Simulation summary

When rhombohedral NbNaO3 in R3c is calculated with hybrid DFT (HSE06), the calculated Eg (direct) is 4.37 eV, the theoretical density is 4.56 g/cm³ and the energy above the convex hull of competing phases is 12 meV per atom. Measurements on NbNaO3 (Pbcm) find a smallest direct gap of 4.45 eV (295 K, spectroscopic ellipsometry). Measurements on NbNaO3 (orthorhombic, Pbcm) find a density of 4.55 g/cm³. When Bi2RbF7 in P-3m1 is calculated with DD-r²SCANH with spin-orbit coupling, the calculated bandgap is 7.39 eV. When K2AgVS4 in Fddd (start: r²SCAN) is calculated with GW (G₀W₀@r²SCAN), the calculated bandgap is 2.74 eV. When HBO2 in Cc is calculated with r²SCAN0, the average volume per atom is 6.8 Å3/atom. Experiment gives HBO2 (P21/c) a volume of 8.79 Å³/atom (183 K, diffraction). We ran r²SCAN+D4 on Zn2MoO4 in Imm2 and found that its average volume per atom is 10.9 Å3/atom. We ran DFT (r2SCAN) on BeSiO3 in Aem2 and found that its average volume per atom is 10.5 Å3/atom. When Sr2InTaO6 in I4/m is calculated with DFT (r2SCAN), the theoretical density is 7.01 g/cm³, the energy above the convex hull of competing phases is 7 meV per atom and the E_coh is 6.07 eV atom⁻¹. When ordered Rb0.5Na0.5Cu3S2 in Cmcm is calculated with DFT (r2SCAN), the average volume per atom is 17.4 Å3/atom. When YKGeS4 in P2_1 is calculated with DFT (r2SCAN), the heat of formation is -1.46 eV atom⁻¹. When KBF4 in Ama2 is calculated with DFT (PBE), the total magnetic moment per atom is 0.00 μB/atom. When SbAsS3 in P2_1/c is calculated with hybrid DFT (HSE06), the calculated bandgap is 2.46 eV. Measurements on SbAsS3 (amorphous) find an optical gap of 1.93 eV (film, 298 K, indirect allowed Tauc fit, as-prepared, optical transmission). When LaK3Sb2 in Ibam is calculated with a learned potential, which relaxed it where DFT didn't, the relaxed volume (MLIP only) is 44.35 Å3/atom, the E_form (relaxed and evaluated with an ML potential) is -0.707 eV atom⁻¹ and the MLIP hull distance at the MLIP-optimized geometry is 97 meV per atom.